Simulation summary

RhPtO4 (Cmmm)
functional: GGA-PBEsol
V/N: 11 Å³ per atom

(111) face-centered cubic Cu surface, 12.6 Å film
functional: PBEsol+D3
electron work function: 4.6 eV
expt.: work function 4.76 eV ((111) face, photoelectric)

cubic Mg₃Sb₂P₄ (P-43m, No. 215), V_Sb[0] (site 1 of 2), 36-atom cell, from the pure elements
functional: SevenNet-l3i5 (machine-learned potential)
formation energy: -1.4 eV

rhombohedral CdCl₂ (R-3m, No. 166)
functional: PBE+D3(BJ)
V/N: 25 Å³ per atom
expt.: volume 24.94 Å³/atom (diffraction)

monoclinic ordered SnS₁.₅Se₀.₅ (C2/m, No. 12), two-dimensional structure, 1 layer
functional: r2SCAN+D3(BJ)
ΔEf: -0.5 eV/atom

TiGeSi (Fdd2), (100) surface, 3.7 Å film
functional: PET-OMAD-S (machine-learned potential)
E_surf: 1.8 J/m²

orthorhombic ordered CsAuBr₁.₅Cl₁.₅ (Fmm2, No. 42)
functional: vdW-DF2
electron effective mass: 0.32 m0

trigonal Zr₃Se₄Te₂ (P3m1, No. 156), V_Te[0] (site 1 of 2), 36-atom cell
functional: rVV10
average outward breathing displacement of the defect's nearest neighbours: 0.068 Å
maximum host-atom displacement: 0.076 Å

trigonal ordered Hf₀.₅Ti₀.₅SSe (P-3m1, No. 164), Hᵢ[0], 24-atom cell
functional: DFT-LDA
remark: doubtful: the average over energy may be far from the value at the Fermi level itself, and can even change the other way
DOS near EF (about ±0.4 eV): 0.299 states/eV per atom

monoclinic Cd₂Hg₃ZnTe₆ (Cm, No. 8)
functional: Stillinger-Weber (force field)
lowest q = 0 optical phonon frequency ν_opt (minus sign if imaginary): 44.57 1/cm

trigonal GeSi₃C₃Sn (P3m1, No. 156), under -1.5% of biaxial strain in the (0001) plane (on the ordered crystal's own axes)
functional: GGA-PBEsol
remark: doubtful
DOS near EF (about ±0.4 eV): 0.186 states/eV per atom

trigonal ordered MoS₁.₅Se₀.₅ (P3m1, No. 156), S_Se[0], 24-atom cell, from the pure elements
functional: DFT-LDA
remark: doubtful: it includes the strain energy of another functional's geometry
formation energy: -0.7 eV

hexagonal ordered Ge₁.₅Si₁.₅N₄ (P-6, No. 174), O_N (next to 3 Ge), 1 in 16
functional: MACE-MPA-0+D3(BJ) (machine-learned potential)
substitution energy E_sub: -1.7 eV

In2GaAlSb4 (R3m)
functional: MACE-MPA-0 (machine-learned potential)
V/N: 33 Å³ per atom

monoclinic Hf₂WTiC₄ (C2/m, No. 12), V_W[0], 32-atom cell, from the pure elements
functional: PET-OMat-S (machine-learned potential)
formation energy: 5.4 eV

orthorhombic GeS₂ (Ibam, No. 72), In_Ge, under -2.4% of biaxial strain in the (001) plane, 1 in 12
functional: r2SCAN meta-GGA
net magnetic moment of the simulation cell (spin only): 0.919 μ_B
maximum atom-resolved spin moment: 0.090 μ_B